Simulation summary

| crystal | space group | functional | result | observed |
|---|---|---|---|---|
| tetragonal ordered Zr3Cd0.5Zn0.5 | P4/mmm | PBEsol | volume 21 Å³/atom | - |
| tetragonal CaSO4 | I41/a | HSE06 | volume 12 Å³/atom | CaSO4 (Cmcm): volume = 12.63 Å³/atom (diffraction) |
| monoclinic YCrSiO5 | C2/c | a test of r2SCAN+U's magnetic order (no splitting calculated) | mean altermagnetic splitting in HSE06 0.000 eV | - |
| KAgO | I4/mmm | r2SCAN | density 4.11 g/cm³; cohesive energy 3.07 eV/atom | KAgO (tetragonal, I-4): density = 4.01 g/cm³ (directly measured density) |